Computed values

## Ti2Au2C in R-3m
r²SCAN results
mean atomic volume: 14.7 Å³/atom

## Pt7Ge in Fm-3m
GFN1-xTB (tight binding) results
mean atomic volume: 16.4 Å³/atom

## W4Ru2CoCu in Amm2, [001] axis strained uniaxially by +2%
PBEsol results
mean atomic volume: 14.0 Å³/atom

## CaCu2SiSe3Te in Cm, Cm order with 54% unlike pairs
PBEsol results
mean atomic volume: 23.1 Å³/atom

## Nb2MnSe4 in C2/m, spins alternating (010) planes
PBEsol results
mean atomic volume: 19.1 Å³/atom

## Zr3C in P6_322
SevenNet-0 (machine-learned potential) results
mean atomic volume: 19.2 Å³/atom

## CuCd2GaTe4 in I-42m
GAM results
mean atomic volume: 34.3 Å³/atom

## HfSnSe4 in Imm2
r2SCAN+rVV10 results
mean atomic volume: 26.2 Å³/atom

## rocksalt aluminium nitride, [001] axis strained uniaxially by -0.75%
MEAM (force field) results
mean atomic volume: 8.5 Å³/atom
observed: unstrained AlN (P63mc): volume = 10.43 Å³/atom (diffraction)

## AgTi7 in Fm-3m
PBEsol results
mean atomic volume: 16.6 Å³/atom

## WCoSi in F-43m
LDA results
mean atomic volume: 13.6 Å³/atom

## Fe7Ni in I4/mmm
EAM (force field) results
mean atomic volume: 11.7 Å³/atom

## In3GaTeSe3 in R3m, -2.4% uniaxial strain along [11-20]
HSE06+D3 results
mean atomic volume: 30.1 Å³/atom

## C11b Cr2Al in I4/mmm, at 4 GPa
r²SCAN results
mean atomic volume: 12.1 Å³/atom

## Co4Fe3Ni in P-4m2, at 12 GPa
PBEsol results
mean atomic volume: 10.2 Å³/atom

## Hf3NbRh12 in Im-3m, at 6 GPa
PET-MAD-S 1.6 (machine-learned potential) results
mean atomic volume: 14.5 Å³/atom

## K4NiPdS4 in C2/m, -3.6% (001) biaxial strain
PBEsol results
mean atomic volume: 21.8 Å³/atom

## Sc5InTe4 in I4/m, at 0.5 GPa
PBEsol results
mean atomic volume: 24.3 Å³/atom

## gamma-InSe in R3m
rev-vdW-DF2 results
mean atomic volume: 29.9 Å³/atom

## NaLiGeTeO6 in R3, +2% (0001) biaxial strain
PET-MAD-S 1.6 (machine-learned potential) results
mean atomic volume: 12.0 Å³/atom

## SnGe3Se3Te in Amm2, +1% biaxial strain in the (100) plane
HSE06 results
mean atomic volume: 25.4 Å³/atom

## HfRh3B in Pm-3m
r²SCAN results
mean atomic volume: 13.7 Å³/atom

## AlPS2 in P2/c
PBEsol results
mean atomic volume: 18.3 Å³/atom

## EuGe2-type barium silicide, [1-100] axis strained uniaxially by -1%
MS-PBEl results
mean atomic volume: 25.6 Å³/atom
observed: unstrained BaSi2 (P-3m1): volume = 25.20 Å³/atom (diffraction)